Computed values

B3LYP run on hexagonal DyCuGe (space group P6₃mc, no. 186) finished: θ_Debye = 300 K
AM05 run on tetragonal Na₂MnGe₂Se₆ (space group I4/mcm, no. 140) (remark: in its own antiferromagnetic order) finished: net magnetization = 0.00 μB per atom
rev-vdW-DF2 run on cubic Pd₂TiIn (space group Fm3̄m, no. 225) finished: lattice parameter a = 6.408 Å; vs experiment: a = 6.365 Å
rev-vdW-DF2 run on Ni3S2 (space group R32) finished: lattice parameter a = 5.703 Å, c = 7.066 Å; vs experiment: a = 5.746, c = 7.134 Å (heazelwoodite, rhombohedral)